Computed values

## Ni2Al3 (I4/mmm)
HLE17 results
theoretical E_gap: 0.00 eV

## monoclinic C₄Hf₂NbSc (P2/m)
BEEF-vdW results
density of states within about 0.2 eV of the Fermi energy: 0.161 states/eV per atom

## orthorhombic SnO (tin(II) oxide) (Cmce)
r2SCAN+rVV10 results
electron band mass: 0.31 m_e

## tetragonal IrMn (P4/mmm), under biaxial strain of +1.5% in the (001) plane, other dimensions fixed
DFT-PBEsol results
mean NN distance: 2.617 Å
shortest Mn–neighbor distance in the first coordination shell: 2.617 Å
maximum first-shell Mn–neighbour separation r_max: 2.700 Å

## V2OH2F2 (C2/c)
DFT-PBEsol results
max. atomic spin moment m_s: 1.484 μB

## CuZnO2 (P3m1), +2% uniaxial strain along [1-100], other dimensions held
DFT-r2SCAN results
theoretical E_gap: 0.00 eV

## monoclinic Cu₂S₃Zr (P2₁/m)
rVV10 results
cell volume per atom: 19.7 A^3/atom

## tetragonal Co₂PtV₃ (P4/mmm)
DFT-r2SCAN results
cell volume per atom: 12.3 A^3/atom

## CsCl-type GaIr (Pm3̄m)
optB88-vdW results
cell volume per atom: 14.3 A^3/atom
lab value: volume 13.55 Å³/atom (diffraction)

## tetragonal ordered Rb₀.₅K₀.₅HI₂ (I4)
DFT-r2SCAN results
electron band mass: 0.75 m_e

## rhombohedral Ru₃Te₂ (R32)
DFT-PBEsol results
frequency of the lowest Γ-point optical mode (negative values denote imaginary frequencies): -57.38 cm^-1

## tetragonal GeLaMn (P4/nmm), ε = +2% along [001], all other strain components zero
DFT-r2SCAN results
remark: doubtful: it relaxed to a cell whose proportions differ from the given one's by over 8%
net spin moment: 1.29 μB per atom

## CsRb3Gd4Se8 (R-3m)
HSE12 results
net spin moment: 1.75 μB per atom

## C34H44 (P-1), at 0.5 GPa
r2SCAN+D4 results
theoretical minimum direct band gap: 1.623 eV

## monoclinic PtTe₄Ti (P2/m)
PBEsol+DMFT results
largest lasting magnetic moment of any d shell in the paramagnetic regime: 0.281 μB
largest equal-time local magnetic moment of any d shell: 1.549 μB
m*/m_band: 1.214

## triclinic C₉H₁₁NO₃ (P1), 1 GPa
optB88-vdW results
remark: doubtful: it relaxed to a cell whose proportions differ from the given one's by over 8%
cell volume per atom: 8.3 A^3/atom
lab value: C9H11NO3 (P1) at ambient pressure: volume 9.32 Å³/atom (173 K, diffraction)

## YF3 (P63/mmc), on the lattice of PuF3
HSE06+BSE results
binding energy E_bind of the lowest momentum-direct exciton: 1.850 eV
lowest bright exciton energy: 7.549 eV
RI at 589 nm (incl. excitons): 1.656
lab value: unstrained YF3 (Pnma): refractive index 1.46 (at 2500 nm)

## K2Ru4As3P (Amm2)
N12 results
density of states within about 0.2 eV of the Fermi energy: 0.531 states/eV per atom

## tetragonal LuMn₂Sn₂ (I4/mmm), biaxial ε_∥ = -3%, (100) plane
HISS results
remark: not the ground state
theoretical E_gap: 0.00 eV

## hexagonal CNNbY (P6̄m2)
PET-MAD-S 1.6 (machine-learned potential) results
cell volume per atom: 12.8 A^3/atom

## tetragonal Cu₈V (I4/mmm)
DFT-r2SCAN results
R(589 nm): 63.93 %
index of refraction at 589 nm: 2.428
imaginary part of the refractive index at 589 nm: 3.895
index of refraction at 193 nm: 1.104
imaginary part of the refractive index at 193 nm: 1.992

## Zn7S3Se4 (Imm2), +1% biaxial strain in the (001) plane, other dimensions held
DFT-r2SCAN results
mean NN distance: 2.394 Å
shortest Se–neighbor distance in the first coordination shell: 2.442 Å
maximum first-shell Se–neighbour separation r_max: 2.469 Å

## tetragonal CaSr₅ (P4/mmm)
DFT-PBEsol results
unit-cell edge length a: 4.642 Å
unit-cell parameter c: 13.72 Å
theoretical density: 2.686 g/cm^3
mean NN distance: 3.981 Å

## monoclinic Br₄GePb (C2)
r2SCAN+rVV10 results
cell volume per atom: 32.8 A^3/atom